{"compound": "ordered Ag2Si0.5Ge0.5S3", "space_group": "#8", "system": "at 4 GPa", "method": "HSE06 hybrid DFT", "calculated direct gap Eg,dir [eV]": 2.391}
{"compound": "ordered Cd0.5Hg0.5SiP2", "space_group": "#82", "method": "HSE06 hybrid DFT", "calculated direct gap Eg,dir [eV]": 2.006, "hole conductivity effective mass (directional harmonic mean) [m0]": 0.286}
{"compound": "YRu3Si2", "space_group": "#191", "system": "(10-10) biaxial strain, ε = +1%", "method": "DFT (PBEsol)", "V/N [Å³ per atom]": 15.9}
{"compound": "YMn2B2", "space_group": "#139", "method": "DFT (PBEsol)", "density of states within about 0.2 eV of the Fermi energy [states/eV per atom]": 0.685, "DOS spin polarization near EF [%]": 38.23, "maximum local spin moment [Bohr magnetons]": 0.872, "E_MCA (positive: easy axis, negative: easy plane) [meV per atom]": 0.000, "magnetocrystalline anisotropy energy density (positive for an easy axis) [MJ/m³]": -0.001, "orbital magnetic moment of the most magnetic element [Bohr magnetons]": 0.017}
{"compound": "LaFeO3", "space_group": "#167", "method": "DFT-LDA", "density of states within about 0.2 eV of the Fermi energy [states/eV per atom]": 0.633, "DOS spin polarization near EF [%]": -68.11, "maximum local spin moment [Bohr magnetons]": 2.390, "measured": "LaFeO3 (Pnma): ordered moment 3.77 μB (powder, for Fe, time-of-flight neutron diffraction)"}
{"compound": "HfFeNi6", "space_group": "P4/mmm", "system": "-1% uniaxial strain along [001]", "method": "CHGNet 0.3.0 (machine-learned potential)", "V/N [Å³ per atom]": 11.8}
{"compound": "hexagonal LiO", "space_group": "#194", "system": "starting from the P63/mmc structure", "method": "TM", "calculated energy gap [eV]": 2.28, "measured": "optical gap 3.0 eV (powder, 295 K, UV/Vis diffuse reflectance)"}
{"compound": "KO", "space_group": "Cmce", "system": "+1.5% uniaxial strain along [100], other dimensions held", "method": "DFT (PBEsol)", "calculated energy gap [eV]": 2.42}
{"compound": "Pd2Si", "space_group": "P-62m", "system": "-3% biaxial strain in the (11-20) plane", "method": "r2SCAN meta-GGA", "V/N [Å³ per atom]": 13.9, "measured": "unstrained Pd2Si (P-62m): volume 13.94 Å³/atom (diffraction)"}
{"compound": "BaLa2MgS5", "space_group": "#140", "system": "+1% [110] uniaxial strain", "method": "r2SCAN meta-GGA", "mean lateral strain ε_lat [%]": -0.235}
{"compound": "Zr2Pt6B", "space_group": "#225", "method": "DFT-LDA", "remark": "doubtful: it includes the strain energy of another functional's geometry", "E_f [eV per atom]": -0.75}
{"compound": "ScIrCoGe", "space_group": "#216", "system": "at 5 GPa", "method": "r2SCAN meta-GGA", "density of states within about 0.2 eV of the Fermi energy [states/eV per atom]": 0.284, "Fermi velocity averaged over the Fermi surface [10⁵ m/s]": 5.289, "DOS spin polarization near EF [%]": 83.29, "maximum local spin moment [Bohr magnetons]": 1.269}
{"compound": "MnRu2Co", "space_group": "#139", "system": "in the unit cell of MnFe2Co", "method": "r2SCAN meta-GGA", "net magnetic moment μ [μB per atom]": 0.30}
{"compound": "HfSn7B4N4", "space_group": "#8", "method": "HSE06 hybrid DFT", "density of states within about 0.4 eV of the Fermi energy [states/eV per atom]": 0.186}
{"compound": "C2H2N6O4", "space_group": "P21/c", "system": "at 4.5 GPa", "method": "HSE06+D3(BJ)", "calculated energy gap [eV]": 4.69}
{"compound": "Sr3Sc2TiO9", "space_group": "#164", "method": "SevenNet-0 (machine-learned potential)", "remark": "without LO-TO splitting", "maximum zone-center phonon frequency (no LO-TO splitting) [cm⁻¹]": 719}